DFT results

tetragonal Nb$_{3}$Zr$_{3}$C$_{2}$N$_{4}$ (P4mm), $\mathrm{Pb_{Nb}}$ defect (site 1 of 3), sublattice concentration 1/12 / DFT-HSE06 / density of electronic states g(E) within roughly 0.4 eV on either side of the Fermi level 0.278 states/eV per atom
hexagonal cobalt germanide (Co$_{7}$Ge$_{4}$) (P$\bar{6}$m2), $\mathrm{Pt_{Co}}$ defect (site 1 of 4), sublattice concentration 1/21 / DFT-r2SCAN / density of electronic states g(E) within roughly 0.4 eV on either side of the Fermi level 0.768 states/eV per atom / degree of spin polarisation around E$_{F}$ -39.98 % / total spin moment m$_{s}$ of the cell 17.4 μB / maximum site-projected spin moment 1.667 μB
tetragonal Li$_{2}$AgNaBa$_{4}$Te$_{4}$F$_{4}$ (I$\bar{4}$2m) / DFT-HSE06 / V/N 25.7 Å^3/atom
double perovskite NbAlSr$_{2}$O$_{6}$, $\mathrm{Mn_{Nb}}$ defect, sublattice concentration 1/4 / DFT-r2SCAN / substitution energy 5.72 eV
tetragonal W-Pt-Al compound WPt$_{12}$Al$_{3}$ (P4/mmm), $\mathrm{Ni_{Al}}$ defect (site 1 of 2), sublattice concentration 1/6 / DFT-r2SCAN / density of electronic states g(E) within roughly 0.4 eV on either side of the Fermi level 0.621 states/eV per atom / degree of spin polarisation around E$_{F}$ -13.39 % / total spin moment m$_{s}$ of the cell 2.096 μB / maximum site-projected spin moment 1.169 μB
tetragonal MnFe$_{2}$GeN (I4/mcm), (100) surface, 5.1-Å-thick slab / PBEsol+DMFT (remark: not the ground state) / theoretical band gap 0.00 eV
tetragonal bismuth molybdenum oxide (Bi$_{2}$MoO$_{6}$) (P4$_{2}$/mnm), $\mathrm{Ti_{Bi}}$ defect, sublattice concentration 1/8 / HISS / theoretical HOMO-LUMO energy gap ΔE$_{HL}$ 1.900 eV / total spin moment m$_{s}$ of the cell 1 μB / maximum site-projected spin moment 0.568 μB
hexagonal ordered InP$_{0.5}$As$_{0.5}$ (P$\bar{6}$m2) / MS-B86bl / density of electronic states g(E) within roughly 0.2 eV on either side of the Fermi level 0.343 states/eV per atom / average Fermi velocity 7.263 10⁵ m/s
TaNb4Fe (C2/m) / DFT-r2SCAN / Ta–neighbour distance averaged over the 8 closest atoms 2.807 Å / Nb–neighbour distance averaged over the 8 closest atoms 2.816 Å
monoclinic ordered Hg$_{0.5}$Zn$_{0.5}$Te (P2) / HISS / theoretical maximum gap around the Fermi energy 1.347 eV / theoretical HOMO-LUMO energy gap ΔE$_{HL}$ 1.347 eV
monoclinic BaI$_{2}$O$_{6}$ (C2/c), $\mathrm{N_{O}}$ defect (site 3 of 3), sublattice concentration 1/24 / DFT-r2SCAN / total spin moment m$_{s}$ of the cell 1 μB / maximum site-projected spin moment 0.686 μB
orthorhombic MgCs$_{2}$BrCl$_{3}$ (Immm) / DFT-r2SCAN / V/N 33.2 Å^3/atom
orthorhombic ordered Ir$_{4}$Mg$_{2.5}$Cd$_{0.5}$Si (Amm2) / DFT-r2SCAN / density of electronic states g(E) within roughly 0.4 eV on either side of the Fermi level 0.338 states/eV per atom / Ir$_{4}$Cd$_{3}$Si–Ir$_{4}$Mg$_{3}$Si mixing energy (I4/mmm endmembers as reference) -9.608 meV atom⁻¹
orthorhombic zirconium nickel silicide (ZrNiSi) (Imm2), (100) surface, 5.9-Å-thick slab / DFT-HSE06 / density of electronic states g(E) within roughly 0.2 eV on either side of the Fermi level 0.561 states/eV per atom
rhombohedral rubidium bismuth fluoride (RbBiF$_{6}$) (R$\bar{3}$) / SevenNet-l3i5 (machine-learned potential) / V/N 18.8 Å^3/atom [experiment: volume 16.93 Å³/atom (diffraction)]
CsB3H8 (Cmcm), neutral H vacancy (site 1 of 3), 72-atom cell / DFT (LDA) / total spin moment m$_{s}$ of the cell 1 μB / maximum site-projected spin moment 0.255 μB
hexagonal Ru-Ir compound Ru$_{5}$Ir (P$\bar{6}$2m) / DFT-PBEsol / elastic tensor component C$_{33}$ 722.3 GPa / elastic tensor component C$_{44}$ 199.3 GPa / Poisson's ratio (Voigt–Reuss–Hill average) 0.246 / polycrystalline longitudinal sound velocity 6.711 km/s / v$_{t}$ (polycrystal) 3.897 km/s / Debye characteristic temperature from elastic data 541.6 K
monoclinic barium copper hafnium sulfide (Ba$_{2}$Cu$_{2}$HfS$_{5}$) (C2/m) / PET-MAD-S 1.6 (machine-learned potential) / frequency of the lowest Γ-point optical mode (negative values denote imaginary frequencies) 47.74 cm-1
AlB2-type ScB$_{2}$ (P6/mmm) / WC / density of electronic states g(E) within roughly 0.4 eV on either side of the Fermi level 0.302 states/eV per atom
NiCu5Al4 (Cm), neutral Cu vacancy (next to 6 Al, 4 Cu and 2 Ni), 30-atom cell / DFT-r2SCAN / density of electronic states g(E) within roughly 0.4 eV on either side of the Fermi level 0.319 states/eV per atom
rhombohedral B$_{5}$P$_{2}$As$_{2}$Sb (R3m), $\mathrm{Bi_{As}}$ defect (site 2 of 2), sublattice concentration 1/6 / OFR2 / theoretical maximum gap around the Fermi energy 0.452 eV / theoretical HOMO-LUMO energy gap ΔE$_{HL}$ 0.452 eV
monoclinic niobium titanium selenide (Nb$_{2}$TiSe$_{6}$) (C2/m), atomically thin sheet, 2 ML / HSE06+D3(BJ) / theoretical band gap 0.00 eV
tetragonal lithium oxide (Li$_{2}$O) (P4$_{2}$/mnm), (001) surface, 13.8-Å-thick slab / GW (G0W0 from PBEsol) / theoretical smallest direct gap 5.382 eV
Cu3Au-type Pt$_{3}$V, $\mathrm{As_{V}}$ defect, 25% As doping / MS0 / density of electronic states g(E) within roughly 0.4 eV on either side of the Fermi level 0.931 states/eV per atom / degree of spin polarisation around E$_{F}$ 41.62 % / total spin moment m$_{s}$ of the cell 4.593 μB / maximum site-projected spin moment 1.490 μB